Simulation summary

We ran DFT (PBEsol) on hexagonal SeZn (P6_3mc, hexagonal) (on the lattice of ZnS) (remark: without LO-TO splitting) and found that its maximum zone-center phonon frequency (no LO-TO splitting) is 278 1/cm. When unstrained SeZn (zinc blende, F-43m) is measured, the highest zone-centre phonon is 205 cm⁻¹ (powder, 300 K, Raman scattering).

We ran PBE+U on tetragonal K2La2O10V3 (I4/mmm, tetragonal) and found that its mean atomic volume is 13.3 Å³ per atom.

When cubic N4Sn3 (I-43d, cubic) is calculated with HSE06@PBE, the calculated band gap is 1.04 eV. In experiments on N4Sn3 (γ, spinel, Fd-3m), the band gap is 1.55 eV.

We ran PBE+D3(BJ) on rhombohedral InSbSe3 (R3m, rhombohedral) and found that its mean atomic volume is 25.7 Å³ per atom.

When a two-dimensional crystal of S2Sn (-1.6% uniaxial strain along a shortest lattice vector) is calculated with DFT (PBEsol), the E_vac − E_VBM is 6.64 eV.

When orthorhombic GeIr (Pnma, orthorhombic) is calculated with r2SCAN meta-GGA, the calculated band gap is 0.00 eV. Measurements on it find a band gap of 0 eV (a metal, no gap).

When FeB-type SiTi (Pnma, orthorhombic) (+3.6% shear strain between [010] and [100]) is calculated with DFT (PBE), the density of states within about 0.2 eV of the Fermi energy is 0.318 states/eV per atom, the total energy per atom referenced to zero strain is 8.856 meV atom⁻¹ and the shear stress is 5.265 GPa.

When tetragonal Ba3In2O6 (I4/mmm, tetragonal) (-1.2% uniaxial strain along [001]) is calculated with DFT (PBEsol), the total energy per atom referenced to zero strain is 1.128 meV atom⁻¹ and the σ_uniaxial (tensile > 0) is -1.565 GPa.

We ran r2SCAN meta-GGA on tetragonal CGeSi2 (P-4m2, tetragonal) and found that its total DOS at the Fermi energy is 0.097 states/eV per atom.

We ran vdW-DF on rhombohedral MgOS (R3m, rhombohedral) (+0.8% biaxial strain in the (0001) plane) and found that its mean atomic volume is 15.9 Å³ per atom.

When CuPt-ordered AlInP2 is calculated with GFN1-xTB (tight binding), the mean atomic volume is 23.8 Å³ per atom.

We ran DFT-LDA on a two-dimensional crystal of NiPS3 (+3% biaxial strain in its plane) (remark: doubtful) and found that its calculated band gap is 0.00 eV.

We ran HSEsol on ScGaP2O8 (P-4) (-1% biaxial strain in the (001) plane) and found that its calculated minimum direct band gap is 6.833 eV.

We ran DFT (PBEsol) on tetragonal GeSeTh (I4/mmm, tetragonal) (+2.4% uniaxial strain along [100], other dimensions held) (remark: doubtful) and found that its density of states within about 0.2 eV of the Fermi energy is 0.198 states/eV per atom.

We ran r2SCAN meta-GGA on monoclinic GeNi2SiTi2 (P2_1/m, monoclinic) (-0.5% biaxial strain in the (010) plane) and found that its lattice parameter a is 6.153 Å, its unit-cell edge length b is 3.697 Å, its cell length c is 7.008 Å, its crystal density is 6.539 g/cm3, its mean NN distance is 2.404 Å and its minimum distance from Ni to its nearest neighbors is 2.285 Å.

We ran DFT-LDA on HfSnS4 (P-3m1) (+2.4% biaxial strain in the (0001) plane) and found that its mean atomic volume is 21.9 Å³ per atom.

We ran r2SCAN meta-GGA on monoclinic H4K2Na2S3Se (Cm, monoclinic) (+2.25% shear strain between [100] and [010]) and found that its mean NN distance is 1.861 Å, its minimum distance from H to its nearest neighbors is 1.344 Å and its first-shell H bond distance (max.) is 1.468 Å.

When hexagonal BCIn (P-6m2, hexagonal) is calculated with DFT (PBE) (remark: without LO-TO splitting), the maximum zone-center phonon frequency (no LO-TO splitting) is 712 1/cm.

When hexagonal Co3Ge2SiTi3 (P-62m, hexagonal) is calculated with DFT (PBE), the formation energy from the elements is -0.67 eV atom⁻¹.

When cubic MnZn (Pm-3m, cubic) (+2% biaxial strain in the (110) plane) is calculated with WC, the mean atomic volume is 13.1 Å³ per atom. As measured, unstrained MnZn (Pm-3m) has a volume of 14.47 Å³/atom (diffraction).

When trigonal NbS3SeW (P3m1, trigonal) is calculated with GFN1-xTB (tight binding) (remark: without LO-TO splitting), the maximum zone-center phonon frequency (no LO-TO splitting) is 433 1/cm.

We ran DFT (PBE) on L12 Ni3Pt (on the lattice of PtCu3) and found that its calculated band gap is 0.00 eV.

We ran PET-OMAD-S (machine-learned potential) on monoclinic HfSi8Ta2Ti (Pm, monoclinic) and found that its formation energy from the elements is -0.54 eV atom⁻¹.

We ran DFT (PBEsol) on hexagonal HgS (P6_3mc, hexagonal) (started as P63mc (form 1)) and found that its formation energy from the elements is -0.17 eV atom⁻¹. Experimentally, HgS (α, P3121) has a formation enthalpy of -58 kJ/mol, or -0.301 eV/atom.

When tetragonal BrClInRb (P4mm, tetragonal) is calculated with DFT (PBEsol), the lowest zone-center optical phonon frequency (negative if imaginary) is -30.64 1/cm.

We ran SCAN on β-HNaO4S and found that its calculated minimum direct band gap is 6.436 eV.

When trirutile-type F6Li2Ti (-4.5% biaxial strain in the (001) plane) is calculated with HSE06 hybrid DFT, the calculated band gap is 6.69 eV.

We ran DFT-LDA on orthorhombic O9Sr3Ti2Zr (Cmmm, orthorhombic) (-1.5% biaxial strain in the (001) plane) and found that its mean atomic volume is 12.0 Å³ per atom.

We ran HSE06@PBE on tetragonal Ba6O10SiSn (I-42m, tetragonal) and found that its calculated minimum direct band gap is 3.471 eV.

We ran DFT (PBE) on TaTiN2 (P-6) (-1.5% biaxial strain in the (0001) plane) and found that its density of states within about 0.4 eV of the Fermi energy is 0.336 states/eV per atom.

When rhombohedral S3Sb2 (R-3m, rhombohedral) is calculated with r2SCAN+D3(BJ), the calculated minimum direct band gap is 0.356 eV. As measured, S3Sb2 (Pnma) has a smallest direct gap of 1.72 eV (single crystal, optical absorption).

When tetragonal BaSe6SrTi2 (P4/mmm, tetragonal) (at 4 GPa) is calculated with r2SCAN meta-GGA (remark: doubtful), the density of states within about 0.2 eV of the Fermi energy is 0.262 states/eV per atom.